According to SevenNet-0 (machine-learned potential), niobium arsenide (space group Cmcm, #63) has a Voigt–Reuss–Hill shear modulus of 48.85 GPa, a Young's modulus (Voigt–Reuss–Hill average) of 132.8 GPa, a Poisson's ratio (Hill) of 0.359, an isotropic aggregate VP of 5.300 km/s, a shear sound speed (polycrystalline) of 2.487 km/s and a Debye temperature derived from elastic moduli of 320.1 K. Measurements on NbAs (Weyl semimetal phase, I41md) find a Debye temperature of 450 K (single crystal, calorimetric, thermal relaxation calorimetry).
According to SevenNet-l3i5 (machine-learned potential), LaIrInGa4 (space group P4/mmm, #123) has a Voigt–Reuss–Hill shear modulus of 29.42 GPa, a Young's modulus (Voigt–Reuss–Hill average) of 78.85 GPa, a C11 of 138.6 GPa, a C12 of 49.37 GPa, a C13 of 61.90 GPa and a C33 of 116.7 GPa.
According to vdW-DF-cx, CsMgIrCl6 (space group P312, #149) has a Voigt–Reuss–Hill shear modulus of 8.56 GPa, a Young's modulus (Voigt–Reuss–Hill average) of 22.81 GPa, a C11 of 38.71 GPa, a C12 of 16.20 GPa and a C13 of 15.96 GPa.
At the rVV10 level, C18H12Br4 (space group P-1, #2) shows a Voigt–Reuss–Hill shear modulus of 3.80 GPa, a Young's modulus (Voigt–Reuss–Hill average) of 10.37 GPa and a Poisson's ratio (Hill) of 0.364.
According to DFT (r2SCAN), hexagonal diamond silicon (space group P63/mmc, #194) has a Voigt–Reuss–Hill shear modulus of 68.46 GPa, a Young's modulus (Voigt–Reuss–Hill average) of 166.4 GPa, a C11 of 200.2 GPa, a C12 of 53.20 GPa and a C13 of 35.39 GPa. Experiment gives Si (phase not stated) a shear modulus of 66.5 GPa (isotropic average) and a Young's modulus of 165 GPa (melt-infiltrated phase in SiC/SiC composite matrix, nanoindentation).
At the MACE-MPA-0 (machine-learned potential) level, Hf2Ta2C3 (space group C2/m, #12) shows a Voigt–Reuss–Hill shear modulus of 147.2 GPa, a Young's modulus (Voigt–Reuss–Hill average) of 367.4 GPa, a Poisson's ratio (Hill) of 0.248, an isotropic aggregate VP of 5.709 km/s, a shear sound speed (polycrystalline) of 3.306 km/s and a Debye temperature derived from elastic moduli of 461.1 K.
According to r²SCAN+D3(BJ), neon (space group Fm-3m, #225) (at 4 GPa) has a Voigt–Reuss–Hill shear modulus of 10.16 GPa, a Young's modulus (Voigt–Reuss–Hill average) of 27.02 GPa, a C11 of 33.64 GPa, a C12 of 22.88 GPa and a C44 of 15.52 GPa.
According to MACE-MPA-0 (machine-learned potential), Sr2LaTaO6 (space group R-3, #148) (on the lattice of Ba2LaTaO6) has a Voigt–Reuss–Hill shear modulus of 48.77 GPa, a Young's modulus (Voigt–Reuss–Hill average) of 123.7 GPa, a C11 of 170.4 GPa, a C12 of 70.55 GPa, a C13 of 42.70 GPa and a C33 of 154.2 GPa.